formula  symmetry  system  method  remark  result  expt.
barium indium oxide (Ba$_7$In$_3$O$_2$)  No. 65  -  PBEsol  -  lattice constant a 5.332 Å; lattice constant b 26.18 Å; lattice constant c 5.482 Å; density 5.806 g/cm³; mean distance to the nearest neighbour 2.897 Å  -
magnesium mercury telluride (Mg$_4$HgTe$_5$)  No. 166  under 1 GPa pressure  r2SCAN  -  lattice constant a 4.198 Å; lattice constant c 51.80 Å; density 5.896 g/cm³; mean distance to the nearest neighbour 2.968 Å; shortest distance from Hg to its first shell of neighbours 3.041 Å; longest distance from Hg to its first shell of neighbours 3.041 Å  -
La3Ru2Zn4  C2/m  -  r2SCAN  -  lattice constant a 11.70 Å; lattice constant b 4.110 Å; lattice constant c 8.845 Å; density 7.351 g/cm³; mean distance to the nearest neighbour 2.686 Å; β of the conventional cell 110.8 °  -
Mg2Ni3B  P4332  -  PBE  -  lattice constant a 6.539 Å  -
C28H18N6  P-1  -  rVV10  -  lattice constant a 6.880 Å; lattice constant b 8.393 Å; lattice constant c 9.809 Å; density 1.451 g/cm³; mean distance to the nearest neighbour 1.169 Å; shortest distance from C to its first shell of neighbours 1.087 Å  a = 7.045, c = 9.768 Å (single crystal, 273 K, single-crystal X-ray diffraction, on the paper's own axes)
Ir-Cu-Al compound Ir$_2$CuAl$_4$  No. 166  -  r2SCAN  -  lattice constant a 4.212 Å; lattice constant c 19.97 Å; density 9.029 g/cm³; mean distance to the nearest neighbour 2.503 Å  -
Zr$_3$Se$_5$Te  No. 146  -3% (0001) biaxial strain  r2SCAN+D3(BJ)  -  lattice constant a 6.417 Å; lattice constant c 19.22 Å; density 5.786 g/cm³; mean distance to the nearest neighbour 2.688 Å; shortest distance from Te to its first shell of neighbours 2.878 Å; longest distance from Te to its first shell of neighbours 2.878 Å  -
gold aluminum carbide (Au$_2$Al$_2$C$_3$)  No. 160  -  r2SCAN  -  lattice constant a 3.397 Å; lattice constant c 28.13 Å; density 8.577 g/cm³; mean distance to the nearest neighbour 2.005 Å  -
La-Rh-Fe-Bi compound La$_2$Rh$_4$FeBi$_3$  No. 115  -  r2SCAN  not the ground state  lattice constant a 4.491 Å; lattice constant c 10.97 Å; density 10.30 g/cm³; mean distance to the nearest neighbour 2.799 Å  -
iridium germanide (Ir$_8$Ge)  No. 139  -  r2SCAN  -  lattice constant a 8.156 Å; lattice constant c 3.889 Å; density 20.67 g/cm³; mean distance to the nearest neighbour 2.683 Å; shortest distance from Ge to its first shell of neighbours 2.697 Å; longest distance from Ge to its first shell of neighbours 2.765 Å  -
Mn3Si  Pm-3n  at 8 GPa  PBEsol  -  lattice constant a 4.354 Å; density 7.761 g/cm³; mean distance to the nearest neighbour 2.241 Å; shortest distance from Mn to its first shell of neighbours 2.177 Å; longest distance from Mn to its first shell of neighbours 2.666 Å; change in volume -2.747 %  Mn3Si (low temperature form, Fm-3m) at ambient pressure: density = 6.71 g/cm³ (pycnometry)
tantalum vanadium boride (TaV$_3$B$_4$)  No. 8  atomic ordering with Imm2 symmetry  r2SCAN  -  lattice constant a 6.228 Å; lattice constant b 6.026 Å; lattice constant c 4.388 Å; density 8.131 g/cm³; mean distance to the nearest neighbour 2.028 Å  -
Ti4NbCo5  P4/mmm  at 16 GPa  PBEsol  -  lattice constant a 2.815 Å; lattice constant c 15.04 Å; density 8.065 g/cm³; mean distance to the nearest neighbour 2.461 Å; shortest distance from Ti to its first shell of neighbours 2.400 Å; longest distance from Ti to its first shell of neighbours 2.949 Å  -
Au-Cu compound AuCu$_3$  No. 25  -  r2SCAN  -  lattice constant a 2.701 Å; lattice constant b 4.298 Å; lattice constant c 4.549 Å; density 12.19 g/cm³; mean distance to the nearest neighbour 2.580 Å  -
palladium tin telluride (Pd$_5$SnTe$_2$)  No. 139  -  r2SCAN+D3(BJ)  -  lattice constant a 4.013 Å; lattice constant c 19.50 Å; density 9.586 g/cm³; mean distance to the nearest neighbour 2.686 Å; shortest distance from Sn to its first shell of neighbours 2.815 Å; longest distance from Sn to its first shell of neighbours 2.837 Å  -
Ta-Fe-Co-Sn compound Ta$_3$FeCo$_7$Sn  No. 160  -  PBEsol  -  lattice constant a 4.748 Å; lattice constant c 22.92 Å; density 12.57 g/cm³; mean distance to the nearest neighbour 2.461 Å; shortest distance from Sn to its first shell of neighbours 2.765 Å; longest distance from Sn to its first shell of neighbours 2.919 Å  -